{"compound": "YAuS2O8", "space_group": "Amm2, #38", "system": "pressure: 10 GPa", "method": "LDA", "computed energy gap [eV]": 1.4}
{"compound": "CoNi2Cu2", "space_group": "R3m, #160", "system": "-1.5% (0001) biaxial strain", "method": "r²SCAN", "computed energy gap [eV]": 0.0}
{"compound": "P4O3S3", "space_group": "C2, #5", "method": "PBE+D3", "computed energy gap [eV]": 2.0}
{"compound": "dirubidium telluride", "space_group": "Fm-3m, #225", "system": "lattice fixed to that of K2Te", "method": "r²SCAN", "computed energy gap [eV]": 2.5, "measured": "unstrained Rb2Te (phase not stated): band gap 3.3 eV"}
{"compound": "GeZr3O8", "space_group": "P-4m2, #115", "system": "lattice fixed to that of HfZr3O8", "method": "PBEsol", "computed energy gap [eV]": 0.7}
{"compound": "boron nitride", "space_group": "Fmm2, #42", "system": "+0.75% (010) biaxial strain", "method": "HSE06@PBE", "computed energy gap [eV]": 4.6, "measured": "unstrained BN (hexagonal, P63/mmc): band gap 6.5 eV (approximate value)"}
{"compound": "ordered Ga0.75Al0.25Sb", "space_group": "Pmm2, #25", "method": "HSE06@PBE", "computed energy gap [eV]": 1.0}
{"compound": "ordered YSc0.5In0.5N2", "space_group": "I4/mmm, #139", "system": "-2% (110) biaxial strain", "method": "PBE0", "computed energy gap [eV]": 2.3}
{"compound": "ZrCuSi2", "space_group": "P4/nmm, #129", "system": "-3% (001) biaxial strain", "method": "LDA", "computed energy gap [eV]": 0.0}
{"compound": "Sb2STe2", "space_group": "C2/m, #12", "system": "[010]–[100] shear strain: +1.5%", "method": "PBE+D3(BJ)", "computed energy gap [eV]": 0.0}
{"compound": "wurtzite CdSe", "space_group": "P63mc", "method": "HSE06@PBE", "computed energy gap [eV]": 1.3, "measured": "band gap 1.7 eV (300 K)"}
{"compound": "TaWCN", "space_group": "Cm, #8", "system": "[010] axis strained by +4.5%, remaining dimensions unchanged", "method": "PBEsol", "computed energy gap [eV]": 0.0}
{"compound": "CdMgBr2I2", "space_group": "Pmm2", "system": "+3.6% shear strain between [010] and [001]", "method": "GLLB-SC", "computed energy gap [eV]": 4.0}
{"compound": "PtNi2Al3", "space_group": "Fmm2, #42", "system": "-1.2% uniaxial strain parallel to [100]", "method": "optB88-vdW", "computed energy gap [eV]": 0.0}
{"compound": "ordered YGa0.5Al0.5O3", "space_group": "P-6m2, #187", "method": "HSEsol", "computed energy gap [eV]": 4.6}
{"compound": "CsCl-type ruthenium monosilicide", "system": "+3% (110) biaxial strain", "method": "PW91", "computed energy gap [eV]": 0.0, "measured": "unstrained RuSi (P213): band gap 0.31 eV (activated resistivity)"}